* ScInGa2O6 (R3, No. 146): MACE-MPA-0 (machine-learned potential) volume 11.2 Å³/atom
* Au3Sn (Pm-3m, No. 221): PBEsol volume 18.5 Å³/atom
* Y2AlBN4 (Cm, No. 8): PBE volume 13.4 Å³/atom
* Cr2PI (Pmn21, No. 31), +2% [001] uniaxial strain: SevenNet-l3i5 (machine-learned potential) volume 19.0 Å³/atom
* VPtNi (C2/c, No. 15): SevenNet-0 (machine-learned potential) volume 13.0 Å³/atom
* SnGe (Pmna, No. 53): r2SCAN volume 28.7 Å³/atom
* CdSiN2 (P-6m2, No. 187): PBEsol+D3(BJ) volume 13.7 Å³/atom
* AlSb (P63/mmc): TPSS volume 23.5 Å³/atom; vs experiment: AlSb (F-43m): volume = 28.86 Å³/atom (diffraction)
* ZrSSe (P-6m2, No. 187): PBE+D3(BJ) volume 22.8 Å³/atom
* Co3Pd2 (C2/m, No. 12): MACE-MPA-0 (machine-learned potential) volume 13.0 Å³/atom
* A15 V3Ga (Pm-3n): PBEsol volume 13.3 Å³/atom
* HfTiGe2O8 (Pm, No. 6), +0.8% [010] uniaxial strain: PBEsol volume 16.9 Å³/atom
* EuIr2C2 (Fddd, No. 70): PBE+U volume 14.7 Å³/atom
* h-boron nitride, at 1.5 GPa: LDA volume 8.4 Å³/atom; vs experiment: BN (P63/mmc) at ambient pressure: volume = 9.04 Å³/atom (diffraction)
* NbWO5 (I4mm, No. 107), at 1.5 GPa: PBE volume 18.4 Å³/atom
* Si8C5Ge3 (Cm, No. 8): PET-OMat-S (machine-learned potential) volume 13.9 Å³/atom
* ScVNi2 (P4/mmm, No. 123): PBEsol volume 13.6 Å³/atom
* Ge2ZrNbO6 (Amm2, No. 38): MACE-MPA-0 (machine-learned potential) volume 14.5 Å³/atom
* PbLaAlO4 (I4mm, No. 107): r2SCAN volume 12.9 Å³/atom
* MgZnO2 (P3m1, No. 156), biaxial ε_∥ = +2.4%, (0001) plane: RPBE volume 12.9 Å³/atom
* Hg2GaAlO4 (P2/m, No. 10), at 7.5 GPa: PET-OMAD-S (machine-learned potential) volume 11.9 Å³/atom
* CuBiPCl (Pmn21): PW91 volume 24.3 Å³/atom
* InGaAl2O6 (R3), at 6 GPa: PET-OMat-S (machine-learned potential) volume 9.8 Å³/atom
* Sc2Ti2O7 (C2/m, No. 12): vdW-DF2 volume 13.9 Å³/atom